[TPSS] Al4Sb3N (P-43m): volume = 23 Å³ per atom
[SevenNet-0 (machine-learned potential)] TiAg (P4/nmm, #129): volume = 18 Å³ per atom [experiment: TiAg (P4/mmm): volume = 17.17 Å³/atom (diffraction)]
[PET-OMat-S (machine-learned potential)] powellite (CaMoO4): volume = 13 Å³ per atom [experiment: volume = 12.99 Å³/atom (298 K, diffraction)]
[DFT-PBE] HfTaZr6Si8 (Pm, #6): volume = 17 Å³ per atom
[DFT-PBEsol] Mo (Im-3m, #229): volume = 15 Å³ per atom [experiment: volume = 15.59 Å³/atom (diffraction)]
[DFT (LDA)] B1 ZnS: volume = 15 Å³ per atom [experiment: ZnS (16-layer polytype, P63mc): volume = 19.78 Å³/atom (diffraction)]
[SevenNet-0+D3(BJ) (machine-learned potential)] Sn3S2Se4 (Cm, #8): volume = 24 Å³ per atom
[PBEsol+D3(BJ)] luzonite AlGa3As4 (P-43m): volume = 23 Å³ per atom
[PET-MAD-S 1.6 (machine-learned potential)] RbScO2 (R-3m): volume = 15 Å³ per atom [experiment: RbScO2 (P63/mmc): volume = 14.63 Å³/atom (diffraction)]
[MACE-MPA-0 (machine-learned potential)] Na2LiGa3S3Se3 (P31m): volume = 20 Å³ per atom
[PET-OMAD-S (machine-learned potential)] MoRu (P-6m2, #187): volume = 14 Å³ per atom
[PBE+D3] BaSnF4 (P4/nmm, #129): volume = 18 Å³ per atom
[DFT (LDA)] YSc2AlN4 (P1): volume = 11 Å³ per atom
[DFT-r2SCAN] KLaTi2O6 (I-42m, #121): volume = 12 Å³ per atom
[optB88-vdW] Cd2AsPSe6 (R3): volume = 25 Å³ per atom
[SevenNet-0 (machine-learned potential)] NbMnP (Pnma, #62): volume = 13 Å³ per atom
[DFT-PBEsol] YAl2N3 (Cmc2_1, #36): volume = 12 Å³ per atom
[DFT-PBE] Sr4Hf2ZrNbO12 (I4/mmm): volume = 14 Å³ per atom
[DFT-PBE] MgLaHg2 (Fm-3m, #225): volume = 26 Å³ per atom
[DFT-PBEsol] CdAlGaSe4 (C2, #5): volume = 25 Å³ per atom
[EAM (force field)] Au2Ag (Immm, #71): volume = 17 Å³ per atom
[revTPSS] rocksalt SnSe (Fm-3m, #225): volume = 27 Å³ per atom [experiment: volume = 27.27 Å³/atom (diffraction)]
[PET-OMAD-S (machine-learned potential)] Na3PS2Se2 (P2_1, #4): volume = 22 Å³ per atom
[MACE-MPA-0 (machine-learned potential)] TiGa3O6 (R3, #146): volume = 10 Å³ per atom
[DFT-PBE] Cd8TeSe7 (P3m1): volume = 31 Å³ per atom
[PET-MAD-S 1.6 (machine-learned potential)] NaAgCo2O4 (C2/m, #12): volume = 10 Å³ per atom
[DFT-PBEsol] Ga2PN (P-4m2, #115): volume = 16 Å³ per atom
[AM05] CaMg (R-3m, #166): volume = 32 Å³ per atom
[SevenNet-l3i5 (machine-learned potential)] Hf2ZrTi3H6 (Pm, #6): volume = 11 Å³ per atom
[DFT-PBEsol] AuAlS3 (Cc): volume = 19 Å³ per atom
[DFT-PBE] CsK3I2Br2 (I4/mmm, #139): volume = 47 Å³ per atom
[DFT-PBE] TaNbC2 (Pmm2, #25): volume = 12 Å³ per atom